First-principles data

compound	space group	case	functional	remark	result	measured
SrAlInSnO6	R3	-	HSE06	-	calculated bandgap energy 3.74 eV	-
VRu	Cmmm	-	HISS	without LO-TO splitting	highest phonon wavenumber at q = 0 (without LO–TO splitting) 291 cm^-1	-
YAg5As	P4/mmm	-	vdW-DF3-opt2	doubtful: it includes the strain energy of another functional's geometry	formation energy 0.00 eV/atom	-
HgCdC4N4S4	I-4	-1.5% uniaxial strain along [100]	PBEsol	doubtful: the cell isn't fully relaxed; without LO-TO splitting	highest phonon wavenumber at q = 0 (without LO–TO splitting) 2163 cm^-1	unstrained HgCdC4N4S4 (I-4): highest zone-centre phonon = 2120 cm⁻¹ (FTIR absorption)
Cd3Zn3Te5Se	Cm	-	SCAN0	-	calculated minimum direct band gap 2.282 eV	-
CaAgRhH6	F-43m	-0.75% uniaxial strain along [001]	PBEsol	-	mean atomic volume 9.1 Å3/atom	-
RhPt2Zn4	I4/mmm	-	LAK	doubtful	N(E) within ~0.2 eV of EF 0.297 states/eV per atom	-
Pt3Al	Pm-3m	-	WC	without LO-TO splitting	highest phonon wavenumber at q = 0 (without LO–TO splitting) 218 cm^-1	-
TiWPtAl3	Amm2	-	SevenNet-0 (machine-learned potential)	-	wavenumber of the lowest-lying optical phonon at the Brillouin zone centre (negative if imaginary) 72.45 cm^-1	-
Sn4SiS4Se6	P3m1	-	r2SCAN0	-	calculated minimum direct band gap 2.350 eV	-
GaAl3As2Sb2	Cm	-	PBEsol	-	effective mass of electrons 0.09 m0	-
AuGaO2	P63/mmc	-	LDA	without LO-TO splitting	highest phonon wavenumber at q = 0 (without LO–TO splitting) 724 cm^-1	-
wurtzite indium monoantimonide	P63mc	-	r2SCAN	-	cell length a 4.623 angstrom; unit cell dimension c 7.610 angstrom; ρ 5.578 g/cm3; average distance from each atom to its closest neighbor 2.836 angstrom; shortest Sb–neighbor distance in the first coordination shell 2.836 angstrom; largest Sb–ligand distance in the first coordination shell 2.846 angstrom	InSb (F-43m): density = 5.775 g/cm³ (298 K); InSb (P63mc): a = 4.571, c = 7.522 Å (nanostructure, X-ray diffraction)
SrAgSb	P63/mmc	-	PBEsol	-	formation energy -0.76 eV/atom	-
TiAuAl	P-62m	-	MACE-MPA-0 (machine-learned potential)	without LO-TO splitting	highest phonon wavenumber at q = 0 (without LO–TO splitting) 288 cm^-1	-
Al2AgCu5	P4/mmm	-	PET-OMat-S (machine-learned potential)	-	formation energy -0.13 eV/atom	-
Mo3Pd	Pm-3n	-	PBEsol	-	N(E) within ~0.2 eV of EF 0.966 states/eV per atom; isotropic shear modulus μ (Hill approximation) 88.69 GPa; VRH-averaged elastic modulus E 239.8 GPa; stiffness matrix element C11 496.0 GPa; stiffness matrix element C12 156.5 GPa; stiffness matrix element C44 55.63 GPa	-
HfNbRh6	P4/mmm	-	r2SCAN	-	resistivity ρ at 300 K 9.4 μΩ-cm	-
Re4S3Se5	P3m1	-	r2SCAN+D3(BJ)	doubtful: two programs disagree under rVV10	unit cell dimension c 24.62 angstrom	-
SnB2TiO6	R-3	-	SOGGA	-	wavenumber of the lowest-lying optical phonon at the Brillouin zone centre (negative if imaginary) 26.14 cm^-1	-
ZrNi2Sb	P63/mmc	-	SCAN	-	N(E) within ~0.2 eV of EF 0.697 states/eV per atom	-
Ga4P3N	R3m	-	HISS+SOC	-	calculated bandgap energy 0.50 eV	-
RbCdP	P63/mmc	on the lattice of KCdP	HSE06	-	calculated bandgap energy 1.10 eV	-
Ge7Si3C4	R3m	-	PET-MAD-S 1.6 (machine-learned potential)	-	stiffness matrix element C44 58.29 GPa; νH 0.240; longitudinal acoustic velocity (polycrystalline average) 6.331 km/s; transverse acoustic velocity vT in polycrystalline form 3.701 km/s; θD from the mean sound velocity 488.1 K	-